Simulation summary

At the r2SCAN+SOC level, Ti2NbSi2 (space group P4/mbm) shows an atomic volume of 15.3 A^3/atom.

According to GFN1-xTB (tight binding), rhombohedral C₄Ge₃Ti (space group R3m) has an atomic volume of 12.2 A^3/atom.

According to rev-vdW-DF2, rhombohedral AsMg₂Pt₃ (space group R3̄m) has an atomic volume of 17.0 A^3/atom.

According to PBEsol, orthorhombic B₂FeMn (space group Amm2) has an atomic volume of 7.9 A^3/atom.

According to r²SCAN, hexagonal RuB (ruthenium monoboride) (space group P6̄m2) ((101̄0) biaxial strain, ε = +2%) has an atomic volume of 10.3 A^3/atom.

According to MACE-MPA-0 (machine-learned potential), orthorhombic Ag₂CaNi₂Si₄Sr (space group C222) has an atomic volume of 18.0 A^3/atom.

At the SevenNet-0 (machine-learned potential) level, rhombohedral Cd₃SeTe₃Zn (space group R3m) ((101̄0) biaxial strain, ε = -2.25%) shows an atomic volume of 32.3 A^3/atom.

At the PBEsol level, orthorhombic Mo₄NbSi (space group Amm2) (uniaxial strain ∥ [001]: +1%) shows an atomic volume of 15.2 A^3/atom.

At the PBE0-1/3 level, GaAl3Sb3As (space group Pmm2) shows an atomic volume of 27.3 A^3/atom.

According to PBEsol, orthorhombic AlCuMg (space group Cmcm) has an atomic volume of 16.2 A^3/atom.

At the Stillinger-Weber (force field) level, monoclinic ordered ZnS₀.₇₅Se₀.₂₅ (space group Cm) shows an atomic volume of 20.7 A^3/atom.

According to PET-OMAD-S (machine-learned potential), orthorhombic Sb₂O₅ (antimonic oxide) (space group Fdd2) ((001) biaxial strain, ε = +1%) has an atomic volume of 14.5 A^3/atom. In experiments on unstrained Sb2O5 (C2/c), the volume is 11.37 Å³/atom (diffraction).

According to PET-OMat-S (machine-learned potential), tetragonal FeMn₂Zn (space group P4/mmm) (remark: doubtful: it relaxed to a cell whose proportions differ from the given one's by over 8%) has an atomic volume of 12.5 A^3/atom.

At the HSE06 level, tetragonal Ge₃RhSr (space group I4mm) (P = 5 GPa) shows an atomic volume of 19.0 A^3/atom.

According to r²SCAN, Sr2AgCuS4 (space group C2/m) has an atomic volume of 24.0 A^3/atom.

At the HSE06 level, hexagonal AlAu (space group P6̄m2) shows an atomic volume of 18.6 A^3/atom.

According to PBEsol, InAuI2 (space group C2/m) (-1% uniaxial strain along [100]) has an atomic volume of 37.6 A^3/atom.

At the r²SCAN level, BaSr3Cl4Br4 (space group I4mm) shows an atomic volume of 32.3 A^3/atom.

At the PBEsol level, monoclinic ordered YSi₀.₂₅Ge₀.₇₅ (space group Cm) shows an atomic volume of 21.8 A^3/atom.

At the r2SCAN+D4 level, orthorhombic AuNaRbSb (space group Ama2) shows an atomic volume of 32.1 A^3/atom.

At the SCAN0 level, monoclinic AlLaTe₂ (space group Pm) (uniaxial strain ∥ [001]: -2.4%) shows an atomic volume of 28.9 A^3/atom.

At the r2SCAN+SOC level, Ta3Cr (space group P4/mmm) (-2% biaxial strain in the (100) plane) shows an atomic volume of 16.1 A^3/atom.

According to rVV10, rhombohedral ordered GeSe₀.₅Te₀.₅ (space group R3m) (uniaxial strain ∥ [11̄00]: +3%) has an atomic volume of 28.6 A^3/atom.

At the LDA level, L11 CuPt (P = 3 GPa) shows an atomic volume of 12.9 A^3/atom.